When CsBiO2 (C2/c) is calculated with AM05 (remark: without LO-TO splitting), the highest optical phonon frequency at Γ is 527 cm^-1.

When Ti<sub>4</sub>Ni<sub>3</sub>P<sub>8</sub> (P-4m2) is calculated with PBE, the E<sub>f</sub> is -0.81 eV atom⁻¹.

In the lab, Cs2AgSbCl6 (Fm-3m) shows a volume of 30.32 Å³/atom (213 K, diffraction). We ran TPSS on cesium silver antimony chloride double perovskite and found that its volume per atom is 31.6 Å3/atom.

We ran RPBE on Ga<sub>3</sub>V<sub>3</sub>As<sub>8</sub> (P-6) and found that its N(E) within ~0.4 eV of E<sub>F</sub> is 0.467 states/eV per atom, its spin polarization near the Fermi level is 25.67 % and its largest local magnetic moment (spin contribution) is 0.388 μB.

When In<sub>2</sub>GaAlO<sub>6</sub> (P-6m2) (biaxially strained by -1.5% in the (11-20) plane) is calculated with HSE06@PBE, the computed minimum vertical band gap is 3.594 eV.

We ran SCAN on rhombohedral KNbO3 (R3m) (+2% biaxial strain in the (0001) plane, other dimensions held) and found that its ΔE vs. the undeformed cell is 9.047 meV/atom and its avg. in-plane stress (+ = tension) is 5.635 GPa.

When InGaCuO<sub>4</sub> (R3m) (uniaxially strained by +2% along [0001]) is calculated with PW91, the net magnetic moment μ is 0.14 μB per atom.

Experimentally, PbTiO3 (P4mm) has a volume of 12.66 Å³/atom (90 K, diffraction). When cubic PbTiO3 (Pm-3m) is calculated with PBEsol, the volume per atom is 12.0 Å3/atom.

When GaAlPSb (Pmm2) (+4.5% shear, axes [010] and [001]) is calculated with PBEsol, the computed energy gap is 0.17 eV.

We ran PBEsol on PZT 50/50 (I4mm) (remark: doubtful) and found that its electron band mass is 0.82 mₑ.

When SnSi<sub>3</sub> (P3) is calculated with PBE, the density is 3.545 g/cc, the average nearest-neighbor distance ⟨d<sub>NN</sub>⟩ is 2.431 Å, the lattice parameter a is 7.018 Å, the lattice constant c is 6.687 Å and the mean Sn-site bond distance (CN = 4) is 2.642 Å.

We ran AM05 on Ta<sub>4</sub>NbVN<sub>6</sub> (P-6) and found that its N(E) within ~0.4 eV of E<sub>F</sub> is 0.205 states/eV per atom.